Simulation summary

formula & space group & case & observed & theory & remark & result \\
\hline
M'-DyTaO4 & - & - & a = 5.14 Å (on the paper's own axes) & GGA-PBEsol & not the ground state & unit-cell parameter a 5.112 Å; b lattice parameter 5.437 Å; c lattice constant 5.287 Å; calculated density 9.276 g/cm3; mean nearest-neighbour distance 1.976 Å; angle between the a and c axes of the conventional cell 96.84 ° \\
Ca1 Cl2 & P4_2/mnm & - & Ca1 Cl2 (hydrophilite, Pnnm): density = 2.15 g/cm³ & HSE06 hybrid DFT & - & unit-cell parameter a 6.429 Å; c lattice constant 4.189 Å; calculated density 2.129 g/cm3; mean nearest-neighbour distance 2.751 Å; smallest interatomic separation 2.751 Å \\
Sc2Pt5Ge & Pbam & Au substituting for Pt (site 2 of 3), 5% Au & - & r2SCAN meta-GGA & - & unit-cell parameter a 5.677 Å; b lattice parameter 11.49 Å; c lattice constant 3.986 Å; average nearest-neighbor distance at the 12-coordinate dopant site 2.921 Å; ΔV/V (per-atom volumes) 1.526 % \\
delta-AuSn & P6_3/mmc & - & a = 4.322, c = 5.523 Å (hP4) & r2SCAN meta-GGA & - & unit-cell parameter a 4.359 Å; c lattice constant 5.600 Å \\
Ti5Al2C3 & R-3m & - & a = 3.064, c = 48.23 Å (powder, X-ray diffraction) & r2SCAN meta-GGA & - & unit-cell parameter a 3.067 Å; c lattice constant 48.49 Å \\
Cu2 Ge1 Te4 Zn1 & I-4 & Ga replacing Cu (Ga(Cu)) (site 1 of 2), sublattice concentration 1/10 & - & r2SCAN meta-GGA & - & unit-cell parameter a 6.066 Å; c lattice constant 12.08 Å; average nearest-neighbor distance at the 4-coordinate dopant site 2.651 Å; ΔV/V (per-atom volumes) 2.174 % \\
ordered Sn0.0625Ge0.75Si0.1875 & Pm & - & - & GGA-PBEsol & - & unit-cell parameter a 6.979 Å; b lattice parameter 4.023 Å; c lattice constant 13.32 Å \\
Al4 As5 In3 Sb2 & Cm & Cd replacing In (Cd(In)) (site 2 of 3), sublattice concentration 1/9 & - & r2SCAN meta-GGA & - & unit-cell parameter a 7.336 Å; b lattice parameter 4.235 Å; c lattice constant 24.47 Å; average nearest-neighbor distance at the 4-coordinate dopant site 2.626 Å; ΔV/V (per-atom volumes) -0.191 % \\
Bi2 O2 Te1 & I4/mmm & Rh replacing Bi (Rh(Bi)), sublattice concentration 1/10 & - & GGA-PBEsol & - & unit-cell parameter a 3.930 Å; c lattice constant 13.36 Å; average nearest-neighbor distance at the 4-coordinate dopant site 2.641 Å; ΔV/V (per-atom volumes) 3.812 % \\
La5 O12 Sn2 & C2/m & - & - & GGA-PBEsol & - & unit-cell parameter a 13.01 Å; b lattice parameter 6.182 Å; c lattice constant 7.700 Å \\
In2 Pd3 Zn1 & P4/mmm & Ni replacing Pd (Ni(Pd)) (next to 4 In, 6 Pd and 4 Zn), sublattice concentration 1/12 & - & r2SCAN meta-GGA & - & unit-cell parameter a 3.156 Å; c lattice constant 9.700 Å; average nearest-neighbor distance at the 14-coordinate dopant site 2.880 Å; ΔV/V (per-atom volumes) -1.072 % \\
Pr3Tl & Pm-3m & - & a = 4.926 Å (diffraction) & GGA-PBEsol & - & unit-cell parameter a 4.721 Å \\